Computed values

crystal, space group, system, method, remark, result, expt.
rock-salt SrO, Fm-3m, +2% biaxial strain in the (110) plane, DD-r2SCANH, -, theoretical smallest direct gap 5.979 eV, "unstrained SrO (NaCl structure, Fm-3m): smallest direct gap 5.79 eV (2 K, at X)"
Ca4Cu8PbGeAs6, I-42m, -, vdW-DF, doubtful: it includes the strain energy of another functional's geometry, formation energy from the elements -0.37 eV atom⁻¹, -
C28H14Cl2N4, P-1, +1.5% biaxial strain in the (001) plane, r2SCAN+D3(BJ), -, average volume per atom 10.8 Å^3/atom, "unstrained C28H14Cl2N4 (P-1): volume 11.19 Å³/atom (274 K, diffraction)"
C10H10F6IN2P, C2/m, -, r2SCAN+D3(BJ), -, average volume per atom 11.8 Å^3/atom, "volume 12.43 Å³/atom (170 K, diffraction)"
RuAl2, I4/mmm, -0.75% biaxial strain in the (100) plane, PBEsol+DMFT, -, largest persistent d-electron local moment in the paramagnet 0.053 μB; largest instantaneous d-electron local moment 1.379 μB; effective mass enhancement 1.099, -
YC, F-43m, -, optB88-vdW, -, theoretical band gap 0.00 eV, -
Mg5Y3, I4/mmm, -, MACE-MPA-0 (machine-learned potential), -, elastic stiffness constant C44 40.29 GPa; Poisson's ratio (Hill) 0.257; aggregate compressional wave velocity V_P 4.923 km s⁻¹; polycrystalline shear wave velocity 2.814 km s⁻¹; Θ_D (elastic) 313.6 K, -
CaNiAl4Ge2, R-3m, -, r2SCAN meta-GGA, -, average volume per atom 18.9 Å^3/atom, -
Ru6Al4SiGe, C2/m, +1% uniaxial strain along [100], DFT (PBEsol), -, power reflection coefficient at 589 nm 32.71 %; index of refraction at 589 nm 2.795; imaginary refractive index (589 nm) 1.488; index of refraction at 193 nm 2.831; imaginary refractive index (193 nm) 1.593, -
Ba2ScBiPb2O9, Cmmm, -, DFT (PBEsol), -, threshold energy for strong absorption (10 per micrometer) 2.286 eV; power reflection coefficient at 589 nm 26.15 %; index of refraction at 589 nm 3.053; imaginary refractive index (589 nm) 0.331; index of refraction at 193 nm 1.970; imaginary refractive index (193 nm) 1.516, -
PuTl3, Pm-3m, -, r2SCAN meta-GGA, -, electronic density of states near the Fermi level (within about 0.4 eV) 1.542 states/eV per atom; largest atomic spin magnetic moment 5.615 μB, -
Sc2PtAgAl4, Amm2, -, DFT (PBEsol), -, formation energy from the elements -0.68 eV atom⁻¹, -
Pd5SnPb, P4/mmm, +1% uniaxial strain along [001], DFT (PBEsol), -, "electronic density of states near the Fermi level (within about 0.2 eV) 0.248 states/eV per atom; energy difference ΔE with respect to the unstrained lattice 0.481 meV atom⁻¹; uniaxial stress (+ tensile, − compressive) 0.956 GPa", -
Co2B, I4/mcm, -, HSE12s, doubtful: the cell isn't fully relaxed, electronic density of states near the Fermi level (within about 0.2 eV) 0.225 states/eV per atom; near-E_F spin polarization -18.59 %; largest atomic spin magnetic moment 2.001 μB, "ordered moment 0.8 μB (tetragonal CuAl2-type, for Co)"
C28H24N2O4S4, P-1, -, rVV10, doubtful: the cell isn't fully relaxed, average volume per atom 10.0 Å^3/atom, "volume 10.78 Å³/atom (296 K, diffraction)"
PuPd2Si2, I4/mmm, -, DFT (PBEsol), -, electronic density of states near the Fermi level (within about 0.4 eV) 1.683 states/eV per atom; largest atomic spin magnetic moment 4.846 μB, -
MgTa4InC2, P-6m2, -, r2SCAN meta-GGA, -, D_calc 11.80 g cm⁻³; mean nearest-neighbor separation 2.394 Å; unit-cell parameter a 3.131 Å; c-axis lattice parameter 14.70 Å; mean distance between the tantalum site and the 3 closest atoms 2.178 Å, -
Cs2Ag2ZrSe4, C222, -, r2SCAN meta-GGA, -, formation energy from the elements -1.18 eV atom⁻¹, -
Rb2CuAgHfTe4, C222, at 3 GPa, PET-OMat-S (machine-learned potential), -, average volume per atom 30.7 Å^3/atom, -
HfCr3N2, P4mm, -, r2SCAN meta-GGA, doubtful, D_calc 8.736 g cm⁻³; mean nearest-neighbor separation 2.061 Å; unit-cell parameter a 3.078 Å; c-axis lattice parameter 7.272 Å; mean distance between the Cr site and its first-shell neighbors 2.125 Å, -
PuIn2, Cmmm, +0.75% biaxial strain in the (100) plane, TASK, not the ground state, net magnetic moment μ 0.00 Bohr magnetons per atom, -
Hf5MoCo4, P4/mmm, +3% shear strain between [100] and [001], PBEsol+DMFT, -, largest persistent d-electron local moment in the paramagnet 0.516 μB; largest instantaneous d-electron local moment 1.745 μB; effective mass enhancement 1.633, -
TiVPd10, C2/m, -, PBEsol+DMFT, -, largest persistent d-electron local moment in the paramagnet 1.261 μB; largest instantaneous d-electron local moment 2.217 μB; effective mass enhancement 1.621, -
YCo2P2, I4/mmm, -, HSE06 hybrid DFT, -, theoretical band gap 0.00 eV, -
C2H4N2O2, P21/c, -, HSE06+D3, -, theoretical smallest direct gap 4.953 eV; directionally averaged hole effective mass (harmonic mean) 2.478 m_0, -
CrFe2Ni9, P4/mmm, -, PBEsol+SOC, -, electronic density of states near the Fermi level (within about 0.4 eV) 1.051 states/eV per atom; largest atomic spin magnetic moment 2.895 μB; maximum absolute site-resolved orbital moment m_orb 0.055 μB, -
Na2NiO2, Immm, -0.5% biaxial strain in the (100) plane, r2SCAN meta-GGA, -, unit-cell parameter a 2.836 Å; lattice constant b 4.511 Å; c-axis lattice parameter 9.393 Å; D_calc 3.778 g cm⁻³; mean nearest-neighbor separation 2.045 Å; d_min(Na–first shell) 2.288 Å, -
CsY5S8, C2/m, -, MACE-MPA-0 (machine-learned potential), -, G_Hill 20.51 GPa; polycrystalline Young's modulus (Hill) 51.37 GPa; Poisson's ratio (Hill) 0.253; aggregate compressional wave velocity V_P 4.180 km s⁻¹; polycrystalline shear wave velocity 2.405 km s⁻¹; Θ_D (elastic) 262.2 K, -
CdO, Fm-3m, +2% biaxial strain in the (001) plane, r2SCAN meta-GGA, -, average volume per atom 13.3 Å^3/atom, unstrained CdO (Fm-3m): volume 12.95 Å³/atom (diffraction)
Ti2Mo2Ru, I4/mmm, -, DFT (PBEsol), -, electronic density of states near the Fermi level (within about 0.2 eV) 0.481 states/eV per atom; G_Hill 111.0 GPa; polycrystalline Young's modulus (Hill) 285.4 GPa; elastic stiffness constant C11 429.6 GPa; elastic stiffness constant C12 114.2 GPa; elastic stiffness constant C13 128.7 GPa, -
Al2SSe2, P-3m1, -, rev-vdW-DF2, -, G_Hill 18.45 GPa; polycrystalline Young's modulus (Hill) 47.89 GPa; elastic stiffness constant C11 124.4 GPa; elastic stiffness constant C12 48.28 GPa; elastic stiffness constant C13 9.15 GPa, -
PbSnSeTe, P3m1, -, r2SCAN+rVV10, -, average volume per atom 37.0 Å^3/atom, -